Simulation summary

Q: What does PBEsol+D3(BJ) give for CH5NO2 [Pc] (at 4 GPa)?
A: The volume is 7 Å³ per atom.

Task: estimate the HSEsol result for ZrHf3C4 [Pmmm].
Answer: volume 12 Å³ per atom

Task: estimate the DFT-PBEsol result for Zn3SnS4 [P4/mmm].
Answer: volume 18 Å³ per atom

Q: What does revTPSS give for TiCr2 [Fd-3m] (+1.5% biaxial strain in the (001) plane)?
A: The volume is 13 Å³ per atom.
Measurements on unstrained TiCr2 (P63/mmc) find a volume of 14.05 Å³/atom (diffraction).

Task: estimate the DFT-PBEsol result for Ga3AlAsSbP2 [Pmm2].
Answer: volume 23 Å³ per atom

Q: What does vdW-DF give for thortveitite-type indium germanate [C2/m]?
A: The volume is 14 Å³ per atom.
Experimentally, it has a volume of 12.54 Å³/atom (diffraction).

Q: What does DFT-HSE06 give for InGa3NAs3 [Pm] (+3% biaxial strain in the (010) plane)?
A: The volume is 22 Å³ per atom.

Task: estimate the mBEEF result for Ti6O [P-31m].
Answer: volume 15 Å³ per atom
Experimentally, it has a volume of 15.43 Å³/atom (diffraction).

Q: What does DFT-PBEsol give for SrCaIr2Si2 [P4mm]?
A: The volume is 21 Å³ per atom.

Q: What does vdW-DF3-opt2 give for PbHgSTe [Cm]?
A: The volume is 29 Å³ per atom.

Q: What does optPBE-vdW give for berndtite (tin disulfide) [P-3m1]?
A: The volume is 24 Å³ per atom.

Task: estimate the PET-OMAD-S+D3(BJ) (machine-learned potential) result for Cs2Sn2Br5Cl [Pmc2_1].
Answer: volume 33 Å³ per atom

Task: estimate the r²SCAN+rVV10 result for Ba2Zn2SiPb [Amm2].
Answer: volume 30 Å³ per atom

Q: What does SCAN+rVV10 give for Ga2AlB2P5 [R3m]?
A: The volume is 17 Å³ per atom.

Q: What does DFT-HSE06 give for TiMo2Mn [F-43m]?
A: The volume is 14 Å³ per atom.

Task: estimate the DFT-r2SCAN result for pyrochlore scandium disilicate (-2% biaxial strain in the (111) plane).
Answer: volume 9 Å³ per atom
Experiment gives unstrained Sc2Si2O7 (C2/m) a volume of 11.47 Å³/atom (diffraction).

Q: What does DFT-HSE06 give for CdZn2STe2 [I-4m2] (+3% uniaxial strain along [001])?
A: The volume is 28 Å³ per atom.

Task: estimate the optB86b-vdW result for zinc aluminate spinel [Fd-3m] (-0.75% uniaxial strain along [111]).
Answer: volume 10 Å³ per atom
Measurements on unstrained ZnAl2O4 (Fd-3m) find a volume of 9.44 Å³/atom (diffraction).

Task: estimate the DFT-PBEsol result for fcc silver.
Answer: volume 17 Å³ per atom
Measurements on Ag (Fm-3m) find a volume of 17.05 Å³/atom (293 K, diffraction).

Task: estimate the MACE-MPA-0+D3(BJ) (machine-learned potential) result for H2HgNCl [Pmma] (-1% uniaxial strain along [010]).
Answer: volume 16 Å³ per atom

Q: What does DFT-PBEsol give for Zr2ZnN [R-3m]?
A: The volume is 16 Å³ per atom.

Task: estimate the GFN1-xTB (tight binding) result for InAl4P4As [R3m] (+1% uniaxial strain along [1-100]).
Answer: volume 22 Å³ per atom

Q: What does SevenNet-l3i5 (machine-learned potential) give for Sr2ZrTiN4 [P4mm]?
A: The volume is 16 Å³ per atom.

Q: What does DFT-r2SCAN give for TaNb3C4 [Pm-3m]?
A: The volume is 11 Å³ per atom.

Task: estimate the DFT-PBEsol result for ThCdNAs [R-3m].
Answer: volume 20 Å³ per atom

Q: What does DFT (LDA) give for Ti4SnGeAs2Te4 [I-42m]?
A: The volume is 19 Å³ per atom.

Task: estimate the DFT-PBEsol result for Cs2NaAsBr6 [Fm-3m].
Answer: volume 33 Å³ per atom

Task: estimate the DFT (LDA) result for Y2InGaN4 [Amm2].
Answer: volume 15 Å³ per atom

Q: What does DFT-r2SCAN give for PtSi2 [Pnnm]?
A: The volume is 16 Å³ per atom.

Task: estimate the SCAN0 result for YSH [P63/mmc] (+2% biaxial strain in the (11-20) plane).
Answer: volume 15 Å³ per atom

Q: What does OFR2 give for Ag2Ga2GeO6 [C2/m]?
A: The volume is 13 Å³ per atom.

Task: estimate the DFT-HSE06 result for La2MgCd [P4/mmm].
Answer: volume 31 Å³ per atom